## Hf3Ti [Pm-3m]
DFT-PBE results
density of electronic states g(E) within roughly 0.4 eV on either side of the Fermi level: 1.569 states/eV per atom
ΔE_mix vs. Fm-3m Hf and Fm-3m Ti: 23.40 meV atom⁻¹

## anatase TiO2 [I41/amd, #141]
SevenNet-0 (machine-learned potential) results
enthalpy of formation: -3.1 eV per atom
experiment: formation enthalpy = -939.7 kJ/mol (anatase, 298 K)

## Zn2STe [R3m], +2.25% biaxial strain in the (0001) plane
Stillinger-Weber (force field) results
volume per atom: 25 Å^3/atom

## BaSb2O6 [P-31m, #162]
PBE0@PBE results
theoretical Eg: 5.5 eV

## GeSiC2 [R3m, #160], under biaxial strain of +1.6% in the (0001) plane
PBE0@PBE results
theoretical Eg: 1.9 eV

## AlB2-type HfB2 [P6/mmm], at 2.5 GPa
PET-OMAD-S (machine-learned potential) results
bulk modulus K: 232 GPa
experiment: HfB2 (P6/mmm): bulk modulus = 282 GPa (powder, radial X-ray diffraction under pressure)

## hcp Y [P63/mmc], at 2 GPa
DFT-PBEsol results
remark: without LO-TO splitting
highest-frequency Γ mode without LO–TO splitting: 158 1/cm

## hexagonal K3Sb
DFT (LDA) results
average electron effective mass: 0.12 m_0

## CuSe2 [Pnnm, #58]
DFT-PBEsol results
Debye temperature from elastic wave velocities: 265.1 K
experiment: CuSe2 (Pa-3): Debye temperature = 250 K (calorimetric, low-temperature specific heat)

## RuCuAgTi [P4mm, #99], same cell size and shape as TiAgCuAl
DFT-PBEsol results
average nearest-neighbor distance: 2.602 angstrom
⟨d⟩ from the Ru site to its 12 NNs: 2.675 angstrom

## ZnLiP [F-43m, #216]
r²SCAN+D3(BJ) results
volume per atom: 15 Å^3/atom
experiment: volume = 16.08 Å³/atom (diffraction)

## zinc-blende CdS [F-43m, #216], under biaxial strain of -1.5% in the (111) plane
DFT-PBEsol results
theoretical lowest direct band-gap energy E_dir: 0.955 eV
experiment: unstrained CdS (sphalerite, F-43m): band gap = 2.4 eV